First-principles data

In the lab, In0.5Al0.5P (zincblende random alloy, F-43m) shows a smallest direct gap of 2.6 eV (film, low-temperature optical absorption).
Q: What does PBEsol give for CuPt-type In0.5Al0.5P?
A: The calculated lowest direct band-gap energy E_dir is 1.542 eV.

Q: What does HSE06@PBE give for CdZn2S2Se in P3m1 (-1.2% biaxial strain in the (0001) plane)?
A: The calculated lowest direct band-gap energy E_dir is 1.575 eV.

Q: What does HSE06@PBE give for Rb2CaHfSe4 in C2/m, no. 12 (+1.2% uniaxial strain parallel to [100])?
A: The calculated lowest direct band-gap energy E_dir is 1.989 eV.

Task: estimate the GW (G0W0@PBE) result for ordered W0.5Mo0.5Te2 in P-6m2, no. 187 (under 4 GPa).
Answer: calculated lowest direct band-gap energy E_dir 1.204 eV

Task: estimate the PBEsol result for YScGaN3 in Cm, no. 8 ((001) plane strained biaxially by -2%).
Answer: calculated lowest direct band-gap energy E_dir 0.744 eV

Q: What does GLLB-SC give for ordered Ge2.5Si0.5N4 in Pm, no. 6?
A: The calculated lowest direct band-gap energy E_dir is 4.155 eV.

Task: estimate the PBEsol result for SnSiO4 in Cmmm (on the lattice of SnGeO4).
Answer: calculated lowest direct band-gap energy E_dir 1.116 eV

Q: What does PBE0@PBE give for ordered Si0.5Ge0.5 in C2/m, no. 12 ((100) plane strained biaxially by +1.5%)?
A: The calculated lowest direct band-gap energy E_dir is 1.500 eV.

Task: estimate the LDA result for CdGeSb2Te5 in P3m1, no. 156 ((0001) plane strained biaxially by -0.75%) (remark: doubtful: the gap is so narrow that the bands may be crossed or inverted).
Answer: calculated lowest direct band-gap energy E_dir 0.339 eV

Q: What does HSE06 give for ordered Zr0.25Ti0.75O2 in P-4m2, no. 115 ((110) plane strained biaxially by -3.6%)?
A: The calculated lowest direct band-gap energy E_dir is 3.606 eV.

Task: estimate the HSE06@PBE result for CdZnGa4O8 in C2/m (-0.5% biaxial strain in the (001) plane).
Answer: calculated lowest direct band-gap energy E_dir 2.356 eV

Experiment gives ZnS (P63mc) a band gap of 3.91 eV (2H, 2 K, gap at Gamma).
Task: estimate the LDA result for 2H-ZnS.
Answer: calculated lowest direct band-gap energy E_dir 2.124 eV